First-principles data

- Fe4Ni (space group I4/m), (110) surface, 13.3 Å film: DFT-r2SCAN net magnetic moment μ 2.43 μB/atom
- Nb2WMo3 (space group Cmm2, #35): PET-OMat-S (machine-learned potential) Hill-averaged shear modulus GH 82.42 GPa, isotropic Young's modulus in the Voigt–Reuss–Hill (VRH) scheme 220.5 GPa
- TaWO4 (space group P-6m2, #187), antimony substituting for tantalum, 1 of 4 replaced: DFT-r2SCAN (remark: doubtful: it includes the strain energy of another functional's geometry) energy of substitution 6.80 eV
- CdZn4Te5 (space group Cm, #8), neutral vacancy on the zinc sublattice (site 3 of 4), 30-atom simulation cell: DFT-PBE theoretical widest DOS gap near the Fermi level EF 0.996 eV, theoretical electronic gap between occupied and empty levels 0.000 eV
- In4GaPAs4 (space group Imm2, #44): DFT-PBEsol B0 60 GPa
- Gd2LuScO6 (space group P21/c, #14): SevenNet-l3i5 (machine-learned potential) formation energy -3.52 eV per atom
- Ni3Fe, (111) film, roughly 8 Å in thickness, outermost Ni sites occupied by Co: revPBE net magnetic moment μ 1.59 μB/atom
- Ir2PtPdSi4 (space group Pm), In substituting for Si (site 4 of 4), 12.5% In: DFT-PBE D(E) averaged from about 0.4 eV below to about 0.4 eV above EF 0.181 states/eV per atom
- Hf2ZrCN2 (space group I4mm, #107): DFT-PBEsol C33 573.0 GPa, C44 162.3 GPa, isotropic Poisson ratio (VRH) 0.218, speed of sound (longitudinal, polycrystalline) 6.758 km/s, transverse acoustic velocity vT in polycrystalline form 4.058 km/s, ΘD (elastic) 587.2 K
- In2Ga4P5As (space group Pm, #6), neutral gallium on the indium site (next to 2 As and 2 P), 24-atom simulation cell: DFT-PBEsol average outward breathing displacement of the defect's nearest neighbours -0.120 Å, maximum change in position of a host atom 0.154 Å
- Hf8C5 (space group R-3m, #166), zirconium substituting for hafnium (3-fold site), doped with 12.5% zirconium: DFT-r2SCAN D(E) averaged from about 0.4 eV below to about 0.4 eV above EF 0.387 states/eV per atom
- rutile titanium dioxide (space group P42/mnm, #136), (001) slab, 7.4-Å-thick slab: DFT-HSE06 IP 6.65 eV [lab value: ionisation energy 7.57 eV (single crystal, (001) face, UPS work function plus XPS valence-band edge)]
- Sb2Se2Te (space group R-3m, #166), sheet, 3 monolayers: r2SCAN+D3(BJ) EA 4.59 eV
- YSc2N3 (space group P2/m): DFT-PBE a-axis length 5.706 Å, unit cell dimension b 3.296 Å, c lattice constant 8.068 Å
- Ag2CO3 (space group P21/m): SevenNet-0 (machine-learned potential) formation energy -0.80 eV per atom [lab value: formation enthalpy -506.14 kJ/mol (298 K)]
- B2 IrAl (space group Pm-3m), (110) surface, 6.3 Å film: DFT (LDA) electron work function 5.28 eV